Calculated properties

r²SCAN+rVV10 gives P substituting for S in RbPrS2 in R-3m, #166 a defect Huang-Rhys factor S of 20.0 and a full width at half maximum (FWHM) of the emission band at room temperature of 0.39 eV.
r²SCAN+U predicts that Sr2MnFeO6 in R-3m has a density of 5.49 g/cm³, an energy relative to the most stable decomposition products of 5 meV per atom and a density of states at the Fermi energy of 0.08 per eV per atom.
r2SCAN meta-GGA predicts that Ti3Ru5Ge2 in R-3m, #166 has a magnetic moment of 0.00 μB/atom.
r2SCAN meta-GGA predicts that NaHf4OsBi2 in I4/mcm, #140 has an atomic volume of 22.3 Å³ per atom.
Measurements on GdI2 (P63/mmc) find a saturation moment per atom of 2.443 μB (powder, magnetisation). r²SCAN+rVV10 predicts that gadolinium diiodide (GdI2) in P2/c, #13 has a largest site-resolved magnetic moment of 7.29 μB, a μ0M of 0.00 T, a magnitude of the spin polarisation of the Fermi-level density of states of 0.0 % and an E(lowest non-FM order) − E(FM) of -6 meV per magnetic atom.
PBE-D3 predicts that ATO-type SiO2 containing 8 bridging NH groups has a refractive index of 1.548, a static dielectric constant εs of 4.20 and a density of 2.03 g/cm³.
r²SCAN+rVV10 predicts that the (112) surface of TlCl2 in I41/a has a specific surface energy of 0.18 J m-2.
r²SCAN+rVV10 predicts that Ac2Pd2Hg in Cmmm, #65 has a density of 10.79 g/cm³, an energy relative to the most stable decomposition products of -9 meV per atom, a cohesive energy (E_coh) of 4.26 eV atom⁻¹ and a density of states at the Fermi energy of 0.57 per eV per atom.
G0W0@r²SCAN predicts that GaTi2VO8 in Cmcm, #63 has a calculated Eg (G0W0) of 2.96 eV.
HSE06 hybrid DFT predicts that rubidium tetrafluoroaluminate (RbAlF4) in P4/mbm, #127 has a calculated smallest direct band-gap energy Eg,dir of 9.67 eV.
HSE06 hybrid DFT predicts that BaBe2O3 in R-3m has a calculated band gap Eg of 5.36 eV.
r2SCAN meta-GGA gives B2PN in P3m1, #156 a density of 3.14 g/cm³, an energy relative to the most stable decomposition products of 646 meV per atom and a cohesive energy (E_coh) of 5.42 eV atom⁻¹.
DFT (PBE) predicts that NaCl-type thorium mononitride has a magnetic moment of 0.00 μB/atom.
r2SCAN meta-GGA gives GaAcO3 in R-3c a density of 9.30 g/cm³ and a cohesive energy (E_coh) of 5.94 eV atom⁻¹.
In experiments on Li2MoO4 (R-3), the volume is 13.49 Å³/atom (150 K, diffraction). r2SCAN meta-GGA gives Li2MoO4 in Fd-3m an atomic volume of 10.6 Å³ per atom.
r2SCAN meta-GGA gives Rb5GdO4 in Pmmn, #59 an atomic volume of 25.4 Å³ per atom.
r²SCAN+rVV10 gives NaMgGeSe3 in P-31m, #162 an atomic volume of 23.8 Å³ per atom.
r2SCAN meta-GGA gives wolframite-type scandium tantalate a self-trapping energy of the hole polaron of 0.60 eV and a depth of the hole polaron level of 1.74 eV.
r2SCAN meta-GGA gives HfPtGe(210) surface in Pnma, #62 a specific surface energy of 1.48 J m-2.
r2SCAN meta-GGA gives Zr3Al3Si4 in Cmmm, #65 a magnetic moment of 0.00 μB/atom.
r2SCAN meta-GGA predicts that NdNiSn2 in Cmmm, #65 has a ΔEf of -0.60 eV atom⁻¹.
r²SCAN+rVV10 gives Nb2CSe2 in P3m1, #156 a density of 6.84 g/cm³, an energy relative to the most stable decomposition products of -58 meV per atom, a cohesive energy (E_coh) of 6.26 eV atom⁻¹ and a density of states at the Fermi energy of 0.03 per eV per atom.
golden rule with model ε(q) on k·p from HSE with spin-orbit coupling, exact exchange interpolated by composition predicts that Ga3InAs4 at +1.8% strain has a log₁₀ C_eeh (direct) of -30.12 cm⁶/s.
As measured, Tc (P63/mmc) has a work function of 4.58 eV (polycrystal). DFT (PBE) predicts that the (10-10) surface of hcp Tc in P63/mmc has a workfunction of 4.48 eV.